{"compound": "HfNb2Ga2(100) surface", "space_group": "P4/mbm", "system": "17.5 Å thin film", "method": "r2SCAN", "mean NN distance [Å]": 2.624, "film thickness (nucleus to nucleus) [Å]": 16.14, "shortest interatomic distance d_min [Å]": 2.479}
{"compound": "Mo4Cr5", "space_group": "I4/mmm", "method": "r2SCAN", "V/N [Å3/atom]": 13.4}
{"compound": "TaNbN2", "space_group": "P3m1", "method": "MACE-MPA-0 (machine-learned potential)", "Hill-averaged shear modulus GH [GPa]": 176.1, "E_Hill [GPa]": 450.9, "elastic stiffness constant C11 [GPa]": 632.8, "elastic stiffness constant C12 [GPa]": 241.2, "elastic stiffness constant C13 [GPa]": 208.0, "elastic stiffness constant C33 [GPa]": 521.3}
{"compound": "Sn3PO4F3", "space_group": "P1", "system": "N substituting for O (1-fold site), 1 in 12", "method": "HSE12", "calculated largest energy gap near the Fermi level [eV]": 2.614, "calculated E_gap (HOMO-LUMO) [eV]": 2.075, "total spin moment per cell [Bohr magnetons]": 1, "highest spin moment of any atom [Bohr magnetons]": 0.171, "measured": "undoped Sn3PO4F3 (R3): band gap = 4.31 eV (powder, 295 K, diffuse reflectance)"}
{"compound": "Sr2MnFeO6", "space_group": "P4/mmm", "system": "neutral manganese antisite on the iron site (Mn_Fe), supercell of 40 atoms", "method": "r²SCAN+rVV10", "electronic density of states near the Fermi level (within about 0.4 eV) [states/eV per atom]": 0.150, "near-EF spin polarization [%]": 34.39, "total spin moment per cell [Bohr magnetons]": 27, "highest spin moment of any atom [Bohr magnetons]": 3.268}
{"compound": "CdSe(100) surface", "space_group": "Pmmn", "system": "4.3 Å thin film", "method": "HISS", "calculated minimum direct energy gap [eV]": 3.133, "measured": "bulk CdSe (P63mc): band gap = 1.8 eV (295 K)"}
{"compound": "In3Ga21Te10Br2S12", "space_group": "P3", "system": "small pair separation", "method": "HSE06+D3(BJ)", "remark": "doubtful: it includes the strain energy of another functional's geometry", "pair interaction energy (negative = attractive) [eV]": 0.150}
{"compound": "IrNi4", "space_group": "I4/m", "method": "PBEsol", "isotropic aggregate VS [km/s]": 2.967, "elastic-constant Debye temperature TD [K]": 442.3}